Computed values

PBE+U predicts that triclinic NiV<sub>2</sub>O<sub>6</sub> has a cell length a of 4.869 angstrom, a b-axis length of 7.264 angstrom and a unit cell dimension c of 8.959 angstrom. Experiment gives it a = 4.791, b = 7.13, c = 8.825 Å (powder X-ray diffraction, on the paper's own axes).
WC predicts that Ta4NbC5 (space group R-3m) has a DOS near E<sub>F</sub> (about ±0.2 eV) of 0.350 states/eV per atom.
PW91 predicts that RhCo (space group Cmmm, #65) has a net spin moment of 1.16 μ_B/atom.
PET-OMat-S (machine-learned potential) gives Ta<sub>2</sub>MoGa (space group Fm-3m, #225) an elastic stiffness constant C<sub>11</sub> of 164.1 GPa, an elastic stiffness constant C<sub>12</sub> of 202.4 GPa and an elastic stiffness constant C<sub>44</sub> of 75.06 GPa.
rigid-ion Morse (force field) predicts that MgZn5O6 (space group Cm) (-1.5% biaxial strain in the (001) plane) has a V/N of 11.5 Å³/atom.
DFT-PBEsol predicts that HfMoN<sub>2</sub> (space group P-6m2, #187) (+2.4% isotropic strain within the (11-20) plane) has a DOS near E<sub>F</sub> (about ±0.2 eV) of 0.387 states/eV per atom.
SCAN predicts that ZrTiO<sub>4</sub> (space group Pc, #7) has a theoretical smallest valence-to-conduction band gap at the same k-point of 3.434 eV. Experimentally, ZrTiO4 (alloy, Pbcn) has a band gap of 3.65 eV (diffuse reflectance at room temperature).
PET-MAD-S 1.6 (machine-learned potential) predicts that beta-Si<sub>3</sub>N<sub>4</sub> (space group P6<sub>3</sub>/m, #176) (+0.75% isotropic strain within the (0001) plane) has a strain energy E<sub>s</sub> of 1.943 meV atom⁻¹ and a half-trace of the in-plane stress tensor (compression negative) of 3.977 GPa.
DFT-PBEsol gives Pt<sub>3</sub>Zn<sub>3</sub>Ge<sub>2</sub> (space group R3m, #160) a V/N of 16.2 Å³/atom.
DFT (LDA) predicts that MnFeGe (space group P6<sub>3</sub>/mmc, #194) (+1% (0001) biaxial strain, out-of-plane dimension fixed) has a theoretical band-gap energy of 0.00 eV.
DFT-PBEsol gives GdTiGe (space group I4/mmm, #139) a net spin moment of 2.86 μ_B/atom. Measurements on it find a saturation moment per atom of 2.333 μB (polycrystal, 10 K, saturation magnetisation).
MS2 predicts that BC2As (space group Pmm2) (remark: doubtful: it includes the strain energy of another functional's geometry) has an E<sub>form</sub> of 0.59 eV/atom.
PBE+D3(BJ) gives 1T-HfS<sub>2</sub> (space group P-3m1, #164) (+1.6% (0001) biaxial strain, out-of-plane dimension fixed) a mean NN distance of 2.549 angstrom, a minimum distance from Hf to its nearest neighbors of 2.549 angstrom and a maximum first-shell Hf–neighbour separation r<sub>max</sub> of 2.549 angstrom.
DFT (LDA) gives SiC7 (space group P-43m) a theoretical band-gap energy of 2.60 eV.
MS2 gives BaSrBi<sub>6</sub> (space group P4/mmm, #123) a theoretical band-gap energy of 0.00 eV.
DFT-PBE gives TiNbSi<sub>2</sub> (space group Pmmm, #47) (-1.5% strain applied along the [010] axis) a V/N of 15.3 Å³/atom.
DFT-PBE predicts that Fe3Ni4Hg (space group Pmmm) (+1.6% biaxial strain in the (001) plane, other dimensions held) has a mean NN distance of 2.532 angstrom, a minimum distance from Fe to its nearest neighbors of 2.477 angstrom and a maximum first-shell Fe–neighbour separation r<sub>max</sub> of 2.776 angstrom.
LAK predicts that LiMgPt4 (space group P-6) (+3.6% biaxial strain in the (0001) plane) has a DOS near E<sub>F</sub> (about ±0.2 eV) of 0.486 states/eV per atom.
optB88-vdW predicts that MoO<sub>3</sub> (space group Cmcm, #63) (under 1 GPa) has a V/N of 12.4 Å³/atom. When MoO3 (Pnma) at ambient pressure is measured, the volume is 12.69 Å³/atom (diffraction).
MS2 gives zinc blende SnGe a V/N of 28.6 Å³/atom.
RPBE gives NiCu<sub>2</sub> (space group Fm-3m, #225) a V/N of 14.3 Å³/atom.
DFT (LDA) gives Li<sub>2</sub>Zn<sub>2</sub>GaSb (space group R3m, #160) a V/N of 17.5 Å³/atom.
DFT-PBE gives In<sub>3</sub>GaAs<sub>4</sub> (space group P-43m, #215) (remark: doubtful) a minimum optical phonon frequency ω<sub>min</sub> at the Γ point (imaginary modes negative) of 53.02 1/cm.
PET-OMat-S (machine-learned potential) predicts that CrFe3O6 (space group R3) has a minimum optical phonon frequency ω<sub>min</sub> at the Γ point (imaginary modes negative) of 177.1 1/cm.